Calculated properties

| compound | space group | method | K_0 [GPa] | lab value |
|---|---|---|---|---|
| Hf4Ni4Ga2SbAs | Pm | DFT (r2SCAN) | 158 | - |
| AgHg2GaS4 | Pmn21 | DFT (r2SCAN) | 61 | - |
| Ra6Pt2TlBi | Pmn21 | r2SCAN+rVV10 | 25 | - |
| CdZnAs2 | Pca21 | DFT (r2SCAN) | 55 | - |
| Mn5Fe4Sb2Se5 | I4/mmm | DFT (r2SCAN) | 73 | - |
| Ru3Os6Ga3Al3GeSi8 | P-1 | DFT (PBEsol) | 208 | - |
| LuHfOsB2 | P4/mbm | DFT (r2SCAN) | 203 | - |
| NdSBr | P21/c | DFT (r2SCAN) | 42 | - |
| RbAg3Au2 | P6/mmm | DFT (r2SCAN) | 65 | - |
| K2GeH2 | P2_1/m | DFT (r2SCAN) | 16 | - |
| CuAl3SiAs4Se | P1 | DFT (r2SCAN) | 76 | - |
| LuCuZnAsP | P3m1 | DFT (r2SCAN) | 95 | - |
| BaCr2VO6 | Cmcm | r2SCAN+U | 107 | - |
| LiIn4Se5 | I4/m | DFT (r2SCAN) | 56 | - |
| Na2BaO | P4/nmm | DFT (r2SCAN) | 18 | - |
| Hf3ZrC4 | Cmmm | DFT (r2SCAN) | 242 | - |
| alpha-MnTe | P63/mmc | DFT (r2SCAN) | 54 | bulk modulus = 54 GPa |
| SrHgO2 | R-3m | r2SCAN+rVV10 | 66 | - |
| TaVO5 | Pnma | r2SCAN+U+rVV10 | 58 | - |
| α-germanium selenide | Pnma | r2SCAN+rVV10 | 29 | bulk modulus = 37.9 GPa |
| NiSeO4 | Cmcm | r2SCAN+U | 83 | - |
| Mg4TiO5 | P2/c | r2SCAN+U | 169 | - |
| tetragonal platinum(II) oxide | - | DFT (r2SCAN) | 211 | - |
| K3CuO2 | P41212 | r2SCAN+U | 34 | - |
| MgSb3Te2 | P-3m1 | r2SCAN+rVV10 | 56 | - |
| Tm2O2(O2) | C2/m | DFT (r2SCAN) | 174 | - |
| Cu5Te4 | Pmm2 | DFT (r2SCAN) | 42 | - |
| Ca4Sc3N5 | R-3m | DFT (r2SCAN) | 72 | - |
| NdGd3Ge4O14 | R-3m | DFT (r2SCAN) | 208 | - |
| SrCu4As3 | P4/mmm | DFT (r2SCAN) | 88 | - |
| Cs4HgGa12Sb6P4 | R-3 | DFT (r2SCAN) | 48 | - |
| RhTa13O34 | P-1 | r2SCAN+rVV10 | 174 | - |